First-principles data

Compound  Symmetry  System  expt.  Theory  Remark  Mean atomic volume [Å³ per atom]
orthorhombic PdPtGe2  Pmn21, #31  pressurized to 7.5 GPa  -  PBE  -  16
triclinic SiPCl  P1, #1  [001] axis strained uniaxially by -1.6%  -  PBE+D3(BJ)  doubtful: it relaxed to a cell whose proportions differ from the given one's by over 8%  25
rhombohedral AlGa4SbAs4  R3m, #160  -  -  PBE  -  25
zinc-blende InN  -  -  InN (P63mc): volume = 15.39 Å³/atom (diffraction)  PET-MAD-S 1.6 (machine-learned potential)  -  16
rhombohedral V2Hf3N5  R-3m, #166  [0001] axis strained uniaxially by +1%  -  MACE-MPA-0 (machine-learned potential)  -  11
Ga4SbAs3  P-43m  +1.5% uniaxial strain along [110]  -  PBEsol  -  24
hexagonal ordered W0.5Mo0.5N  P63/mmc, #194  -  -  rev-vdW-DF2  -  10
BN  F-43m  -  volume = 5.91 Å³/atom (diffraction)  SevenNet-0 (machine-learned potential)  -  6